We ran hybrid DFT (HSE06) on rutile HfO2 and found that its calculated least direct gap is 5.65 eV, its density is 9.26 g/cm³ and its energy above competing phases is 33 meV/atom. In experiments on HfO2 (monoclinic, P21/c), the smallest direct gap is 5.61 eV (powder, 300 K, diffuse reflectance). In experiments on HfO2 (tetragonal, P42/nmc), the density is 10 g/cm³ (high-temperature form).
When the (0001) face of hafnium carbide Hf2C (space group P-3m1) is calculated with RPA, on RPBE's structures, the adsorption energy of CO in the RPA is -2.44 eV.
We ran DFT (r2SCAN) on ThCoGa intermetallic (space group P-62m) and found that its spin polarisation of the current, negative for the minority spin is 0.00 %, its lowest plasma frequency of any direction is 2.63 eV, its highest plasma frequency of any direction is 3.65 eV, its resistivity times mean free path is 17.8 10⁻¹⁶ Ω m², its resistivity times mean free path, along the best axis is 12.5 10⁻¹⁶ Ω m² and its resistivity times mean free path, along the worst axis is 22.5 10⁻¹⁶ Ω m².
When the calcium aluminum germanide Ca3Al2Ge3 (space group Pnma) is calculated with DFT (r2SCAN), the formation energy is -0.63 eV/atom.
When InGa7As8 (space group F-43m) is calculated with HSE06 with spin-orbit coupling where it matters, at 300 K, the density-of-states mass of the holes in HSE06 is 0.64 mₑ.
When the (101) surface of ThTaN3 (space group Pnma) is calculated with DFT (r2SCAN), the surface energy is 1.74 J/m2.
We ran DD-RSH-CAM on the zinc tin fluoride ZnSnF4 (space group C2) and found that its calculated band gap by DD-RSH-CAM is 6.05 eV.
We ran r2SCAN+rVV10 on NaAlTe2 (space group I-42d) and found that its volume is 33.0 Å³/atom.
We ran r2SCAN+rVV10 on Cd4 S3 Se1 (space group Pmn2_1) and found that its magnetic moment is 0.00 μB/atom.
When the (10-10) face of platinum indium antimonide Pt2InSb (space group P-6m2) is calculated with RPBE, the adsorption energy of whole H2O in RPBE is -0.18 eV.
When Fe2In2S5 (space group P2/c) is calculated with r2SCAN+rVV10 (remark: the magnetic order is undecided), the largest atomic moment is 3.41 μB and the magnetisation is 0.00 T.
When LaAl11 intermetallic (space group I4_1/amd) is calculated with DFT (r2SCAN), the bulk modulus is 81 GPa.
We ran RPBE on the (103) face of scandium zirconium nitride ScZr2N3 (space group Immm) (remark: on (103), next to N and Zr) and found that its barrier to splitting gaseous H2 in RPBE is 0.767 eV, its transition-state energy for splitting H2 in RPBE is 0.77 eV and its energy of H2's fragments side by side in RPBE is 0.55 eV.
When LaAu4 (space group I4/mmm) is calculated with DFT (r2SCAN), the volume is 21.7 Å³/atom.
We ran r2SCAN+rVV10 on the barium platinum oxide Ba3PtO4 (space group I4/mmm) and found that its shear modulus is 36 GPa and its Young's modulus is 97 GPa.
We ran hybrid DFT (HSE06) on Cu2 Hg1 Se2 Si1 Te2 (space group Fmm2) and found that its calculated band gap is 0.73 eV.
We ran DFT (r2SCAN) on Pd2CuAl4 intermetallic (space group P4/mmm) and found that its density is 6.03 g/cm³, its energy above competing phases is 39 meV/atom, its cohesive energy is 4.38 eV/atom and its states at Fermi level is 0.28 per eV per atom.
When HoTcAl (space group Imma) is calculated with DFT (PBEsol), the bulk modulus is 131 GPa.
We ran r2SCAN+rVV10 on the silver tin selenide AgSn2Se3 (space group Immm) and found that its density is 6.71 g/cm³, its energy above competing phases is 23 meV/atom, its cohesive energy is 3.41 eV/atom and its states at Fermi level is 0.34 per eV per atom.
We ran DFT (r2SCAN) on Th4GeSe3 (space group I4/mmm) and found that its bulk modulus is 102 GPa.
We ran r2SCAN+rVV10 on C6N16 (space group P63/m) and found that its density is 1.87 g/cm³, its energy above competing phases is 408 meV/atom and its cohesive energy is 5.22 eV/atom.
When Rh2TaGa intermetallic (space group I4/mmm) is calculated with DFT (r2SCAN), the spin polarisation of the current, negative for the minority spin is 0.00 %, the lowest plasma frequency of any direction is 1.87 eV, the highest plasma frequency of any direction is 4.47 eV, the resistivity times mean free path is 28.2 10⁻¹⁶ Ω m², the resistivity times mean free path, along the best axis is 14.8 10⁻¹⁶ Ω m² and the resistivity times mean free path, along the worst axis is 51.3 10⁻¹⁶ Ω m².
When O8 Si1 Sn6 (space group F-43m) is calculated with DFT (r2SCAN), the shear modulus is 22 GPa and the Young's modulus is 56 GPa.
When Si on As's site in Ba3TaAs3O (space group Pnma) is calculated with the study of a defect (r2SCAN+rVV10, against HSE06's band edges, with one trapped carrier's self-interaction removed), the defect's formation energy in mid-gap, under the growth that favours it is 2.31 eV and the defect's formation energy in mid-gap on its cheapest site, under the growth that favours it is 2.30 eV.